Calculated properties

[HSE06] GeSb2STe3, atomically thin sheet, uniaxial ε = +1.6% along the shortest lattice translation (remark: doubtful): electron affinity = 4.27 eV
[rev-vdW-DF2] PbSnO3 (P4mm, tetragonal): min. optical phonon freq. at Γ (imag. as negative) = -59.85 cm⁻¹
[PBE] alpha-MgH2 (P42/mnm): volume = 10.2 A^3/atom [expt.: volume 10.27 Å³/atom (diffraction)]
[PBEsol] NaNbSe2 (P63/mmc, hexagonal), +2.4% (0001) biaxial strain, out-of-plane dimension fixed: theoretical minimum direct band gap = 1.101 eV
[r2SCAN] Ni3Ag3Bi2 (Pm): DOS within ~0.2 eV of EF = 0.527 states/eV per atom
[PBE+U] EuB2S4 (P21/c, monoclinic): maximum local spin moment = 6.740 μB
[rev-vdW-DF2] B3PAs2 (Imm2, orthorhombic), +1.6% biaxial strain parallel to (100): volume = 13.6 A^3/atom
[r2SCAN] Cs2Cr2Al2O7 (Imm2, orthorhombic): maximum local spin moment = 1.920 μB
[LAK] orthorhombic NiGe (Pnma): DOS within ~0.2 eV of EF = 0.274 states/eV per atom
[PBEsol] In3GaN4 (Pm), +1% biaxial strain in the (010) plane: volume = 14.5 A^3/atom
[LDA] Ga2AlAs3 (I-4m2, tetragonal): bulk modulus B0 = 73 GPa
[PET-MAD-S 1.6 (machine-learned potential)] Cd5Se4Te (I-4m2, tetragonal): bulk modulus B0 = 45 GPa
[WC] Pt2Mo-type VNi2 (Immm, orthorhombic), under uniaxial strain of -1% in the [100] direction: theoretical Eg = 0.00 eV
[PBEsol] Ta2MoVC4 (R-3m): E_f = -0.43 eV per atom
[PBE] PdAu (R-3m, rhombohedral), +2.4% biaxial strain parallel to (10-10): volume = 17.0 A^3/atom
[PBEsol] SiZrO4 (P-4m2, tetragonal): volume = 10.0 A^3/atom [expt.: SiZrO4 (I41/amd): volume 10.94 Å³/atom (diffraction)]